First-principles data

[PBE] CaSrTi2O6 (Pmm2), uniaxial strain ∥ [100]: +2.25%: lattice constant a = 3.969 Å, lattice constant b = 7.739 Å, lattice constant c = 4.010 Å, density = 4.306 g/cm³, mean distance to the nearest neighbour = 2.026 Å, shortest distance from Ca to its first shell of neighbours = 2.443 Å
[MACE-MPA-0 (machine-learned potential)] 1T-ZrSe2 (P-3m1) (remark: doubtful: it includes the strain energy of another functional's geometry): energy relative to the P21/c structure = -126.4 meV/atom
[PBE] PdNiZnAg (Cm): mean distance from the Zn site to its 12 nearest neighbours = 2.747 Å
[PBE] fluorite cadmium fluoride (Fm-3m) (remark: without LO-TO splitting): top optical phonon = 285 cm⁻¹ [experiment: highest zone-centre phonon = 315 cm⁻¹ (300 K, Raman scattering)]
[PBEsol+D4] KNa2AgO2 (I4mm): hole mass (harmonic mean over directions) = 1.996 m_e, shear modulus (Hill average) = 6.96 GPa, Young's modulus (Hill average) = 19.77 GPa, elastic constant C11 = 72.75 GPa, elastic constant C12 = 13.54 GPa
[PBEsol] GaSe, sheet (remark: without LO-TO splitting): top optical phonon = 306 cm⁻¹
[vdW-DF-cx] RbF, sheet (remark: doubtful): mean electron mass = 0.60 electron masses
[PBEsol] Li3Ga2FeS6, ultrathin sheet (remark: not the ground state): mean distance to the nearest neighbour = 2.316 Å, height between the outermost atoms = 2.634 Å, lattice constant a = 5.473 Å, lattice constant b = 16.44 Å, mean distance from the Fe site to its 4 nearest neighbours = 2.298 Å
[MACE-MPA-0 (machine-learned potential)] W2Ta2SSe7 (P3m1) (remark: doubtful: it includes the strain energy of another functional's geometry): energy of formation = -0.71 eV per atom
[PBE] LiZnB2 (P-6m2), under 6 GPa pressure: density of states within about 0.2 eV of the Fermi level = 0.142 states/eV per atom
[PBEsol] Na5NiSN2 (P4/mmm): net moment = 0.11 μB per atom
[PBE] cubic diamond (carbon): volume = 5.7 Å³ per atom [experiment: volume = 5.67 Å³/atom (323 K, diffraction)]
[GLLB-SC] HfGeSi2O8 (Imm2), biaxially strained by +2% in the (001) plane: calculated smallest direct gap = 4.995 eV
[PBE] LaYAl2O6 (I-42m), biaxially strained by +0.8% in the (001) plane: calculated band gap = 3.78 eV
[PET-OMat-S (machine-learned potential)] Pd4GeSi (P-6m2): volume = 14.9 Å³ per atom
[r²SCAN] Bi4O4TeSe (Cmmm): lattice constant a = 5.582 Å, lattice constant b = 12.56 Å, lattice constant c = 5.582 Å, density = 9.390 g/cm³, mean distance to the nearest neighbour = 2.540 Å, shortest distance from Te to its first shell of neighbours = 3.372 Å